Computed values

Compound & Space group & System & Theory & Remark & Result & experiment \\
\hline
FeCoNi & P2/m & -0.8% uniaxial strain along [001] & DFT-PBE & - & volume 11.1 Å^3/atom & - \\
PbSi$_9$ & I$\bar{4}$ & +1.8% [110]/[001] shear strain & PET-OMAD-S (machine-learned potential) & - & energy relative to the unstrained structure 1.192 meV per atom; shearing stress 0.999 GPa & - \\
C$_5$Ti$_3$W$_3$ & Cm & under biaxial strain of +0.8% in the (001) plane & optB88-vdW & - & density of states within about 0.4 eV of the Fermi energy 0.368 states/eV per atom & - \\
ordered Sc$_{0.75}$Al$_{0.25}$N & R$\bar{3}$m & under biaxial strain of +1.5% in the (10$\bar{1}$0) plane, other dimensions fixed & optB86b-vdW & - & calculated minimum direct band gap 1.450 eV & - \\
AlAsB$_3$N$_3$ & Pmm2 & - & revPBE+D3(BJ) & - & formation energy -0.12 eV atom⁻¹ & - \\
3R-tungsten disulphide & - & under biaxial strain of -3% in the (0001) plane & GW (G0W0 from PBEsol) & - & calculated band gap E$_g$ 1.38 eV & unstrained WS2 (3R, R3m): optical gap 2.07 eV \\
tantalum monophosphide & Fm$\bar{3}$m & - & optB88-vdW & - & aggregate compressional wave velocity V$_P$ 5.182 km s⁻¹; speed of sound (shear waves, polycrystal) 2.757 km s⁻¹; θ$_D$ from elastic constants 361.9 K & - \\
Al$_2$Ru & I4/mmm & - & DFT-PBE & - & volume 14.1 Å^3/atom & - \\
Ga$_3$LaPd$_2$ & P6/mmm & - & PET-OMat-S (machine-learned potential) & - & lowest optical phonon frequency at Γ (imaginary shown as negative) 43.75 cm^-1 & - \\
C$_5$Cr$_6$ & C2/m & - & PET-OMat-S (machine-learned potential) & - & formation energy -0.05 eV atom⁻¹ & - \\
AlB$_3$N$_2$Sb$_2$ & Cm & - & PET-MAD-S 1.6 (machine-learned potential) & - & formation energy 0.18 eV atom⁻¹ & - \\
CoNi$_6$Pt & P4/mmm & - & DFT-PBEsol & - & density of states within about 0.2 eV of the Fermi energy 1.462 states/eV per atom; electron spin polarization in an energy window around E$_F$ -70.43 %; maximum atom-resolved spin moment 1.785 μ_B & - \\
MoSe$_3$TeV & P3m1 & constrained to the WMoSe$_3$Te lattice & rev-vdW-DF2 & doubtful & density of states within about 0.2 eV of the Fermi energy 0.261 states/eV per atom; electron spin polarization in an energy window around E$_F$ -25.04 % & - \\
GaN$_2$Y & P4/mmm & - & MACE-MPA-0 (machine-learned potential) & - & B$_0$ 158 GPa & - \\
NaO$_5$V$_2$ & Pmmn & - & DFT-r2SCAN & - & a 3.593 Å; lattice constant b 11.28 Å; unit-cell edge length c 4.783 Å; crystallographic density D$_x$ 3.509 g/cm3; nearest-neighbor distance averaged over all atoms 1.820 Å & a = 3.61 Å (X-ray diffraction, on the paper's own axes); NaO5V2 (α', Pmn21): density 3.47 g/cm³ (X-ray density from lattice constants) \\
Al2B2N3P & Pmm2 & - & HSE06@PBE & - & calculated band gap E$_g$ 1.90 eV & - \\
hexagonal Li3Sb & P63/mmc & at 1.5 GPa & DFT-PBE & - & calculated band gap E$_g$ 0.43 eV & Li3Sb (α, Na3As type, P63/mmc) at ambient pressure: band gap 1.0 eV (thermal gap, approximate) \\
beta-trisilicon tetranitride & - & +3% [11$\bar{2}$0]/[1$\bar{1}$00] shear strain & GLLB-SC & - & electron effective mass 0.43 m₀ & Si3N4 (amorphous): electron mass 0.5 m_e (film, approximate value) \\
CrNbO$_{10}$S$_2$ & P4 & - & DFT-PBEsol & doubtful & density of states within about 0.4 eV of the Fermi energy 0.269 states/eV per atom; electron spin polarization in an energy window around E$_F$ 48.05 % & - \\
ordered W$_{0.75}$Mo$_{0.25}$Se$_2$ & Pmm2 & under biaxial strain of -2% in the (010) plane & PBE+D3(BJ) & - & a 3.212 Å; lattice constant b 12.86 Å; unit-cell edge length c 5.563 Å; crystallographic density D$_x$ 9.246 g/cm3; nearest-neighbor distance averaged over all atoms 2.520 Å; minimum distance from Mo to its nearest neighbors 2.515 Å & - \\
CaH12O6Br2 & P321 & -1% uniaxial strain along [0001] & MACE-MPA-0 (machine-learned potential) & - & volume 11.3 Å^3/atom & unstrained CaH12O6Br2 (P321): volume 11.04 Å³/atom (diffraction) \\
ordered Ga$_{0.4}$Al$_{0.6}$Sb & Imm2 & under biaxial strain of -2.25% in the (100) plane, other dimensions fixed & DFT (LDA) & - & direction-averaged hole mass m$_h$ (harmonic mean) 0.141 m₀ & - \\
As$_4$O$_3$S$_3$ & C2 & - & r2SCAN+D3(BJ)-ATM & - & direction-averaged hole mass m$_h$ (harmonic mean) 1.653 m₀ & - \\
CoGePt$_5$Si$_2$ & Pm & - & MACE-MPA-0 (machine-learned potential) & - & B$_0$ 188 GPa & - \\